1. ordered LuTa₀.₅Nb₀.₅O₄ (C2, monoclinic): r²SCAN calculated smallest direct gap 4.274 eV
2. ordered Ge₁.₅SnSi₀.₅N₄ (Pm, monoclinic): GGA-PBE calculated smallest direct gap 1.488 eV
3. HfZrTi2O8 (Cm), -3% uniaxial strain along [010]: HSE calculated smallest direct gap 5.164 eV
4. sphalerite-type cadmium(II) selenide: HSE calculated smallest direct gap 1.562 eV; vs observed: band gap 1.71 eV (zinc blende)
5. potassium barium tin oxide (K₂BaSnO₄) (C2/m, monoclinic), +1.2% biaxial strain in the (100) plane: HSE06@PBE calculated smallest direct gap 3.320 eV
6. SnSeS, ultrathin sheet, +0.75% biaxial strain in its plane: RPBE calculated smallest direct gap 1.097 eV
7. cesium sodium copper telluride (CsNa₂CuTe₂) (P4mm, tetragonal): HSEsol calculated smallest direct gap 1.337 eV
8. zinc-blende carborundum, -1% biaxial strain in the (111) plane: DFT-LDA calculated smallest direct gap 4.476 eV; vs observed: unstrained SiC (3C, F-43m): smallest direct gap 6.0 eV (298 K)
9. CdTeMoO₆ (P4̄2₁m, tetragonal), -2.4% biaxial strain in the (001) plane: HSE06@PBE calculated smallest direct gap 4.572 eV; vs observed: unstrained CdTeMoO6 (tetragonal, P-421m): band gap 3.59 eV
10. Sn₂HfSiO₈ (Pm, monoclinic): PBE0@PBE calculated smallest direct gap 4.499 eV
11. HfZrO4 (P21/m), -2% biaxial strain in the (001) plane: HSE06@PBE calculated smallest direct gap 6.224 eV
12. orthorhombic lanthanum scandium oxide, +4.5% uniaxial strain along [100], other dimensions held: HSE calculated smallest direct gap 5.706 eV; vs observed: unstrained LaScO3 (Pnma): band gap 6.0 eV (onset of optical conductivity)
13. magnesium hafnium tin oxide (Mg₄HfSnO₈) (C2/m, monoclinic): HSE06+D3(BJ) calculated smallest direct gap 4.867 eV
14. ordered BaZr₀.₅Ti₀.₅O₃ (P4/mmm, tetragonal), +2.4% uniaxial strain along [100], other dimensions held: DFT-LDA calculated smallest direct gap 2.238 eV
15. ordered ZnGe₁.₅Sn₁.₅O₄ (P4mm, tetragonal): HSE calculated smallest direct gap 1.698 eV
16. ordered PbS₀.₅Se₀.₂₅Te₀.₂₅ (Cmmm, orthorhombic), +2% uniaxial strain along [010]: r2SCAN0 calculated smallest direct gap 1.320 eV
17. indium scandium oxide (InScO₃) (P6₃/mmc, hexagonal): GW (G0W0@PBEsol) calculated smallest direct gap 3.627 eV
18. indium aluminum arsenide (In₂AlAs₃) (P3m1, trigonal): HSE calculated smallest direct gap 0.621 eV
19. cadmium dichloride, ultrathin sheet, +1% biaxial strain in its plane: HSE calculated smallest direct gap 5.500 eV
20. willemite-II Si3N4 (I-43d): PBE+D3(BJ) calculated smallest direct gap 4.276 eV; vs observed: Si3N4 (cubic spinel, Fd-3m): band gap 4.8 eV (powder, soft X-ray absorption and emission spectroscopy)
21. barium aluminum tin oxide (BaAl₂SnO₆) (R32, rhombohedral): GGA-PBE calculated smallest direct gap 0.436 eV
22. zinc-blende GaP (F-43m): PBE0 calculated smallest direct gap 3.072 eV; vs observed: smallest direct gap 2.74 eV (approximate)
23. ordered InGa₀.₅Al₀.₅S₃ (P6̄m2, hexagonal): PBE0@PBE calculated smallest direct gap 2.014 eV
24. AgBiO2 (P4mm): PBE0@PBE (remark: doubtful: the step to a band edge, which was taken from another method's bands, may not hold here) calculated smallest direct gap 2.314 eV